Compound & Space group & experimental value & Method & Bulk modulus B [GPa] \\
\hline
epsilon-NbN & P63/mmc & NbN (hexagonal epsilon, P63/mmc): bulk modulus 373 GPa (ceramic, 300 K, ultrasonic measurements) & DFT-r2SCAN & 279 \\
trigonal HfTi3C2 & P-3m1 & - & DFT-r2SCAN & 142 \\
MgAgAs-type ScAuSn & - & - & DFT-r2SCAN & 101 \\
orthorhombic Ba2GeS4 & Pnma & - & r²SCAN+rVV10 & 39 \\
monoclinic Ca2ZnGa3 & Cm & - & DFT-r2SCAN & 56 \\
tetragonal CuAl8 & I4/mmm & - & DFT-r2SCAN & 100 \\
tetragonal Gd5Au2Te & I4/mcm & - & DFT-r2SCAN & 60 \\
Th2B2C3 & Pnnm & - & DFT-r2SCAN & 165 \\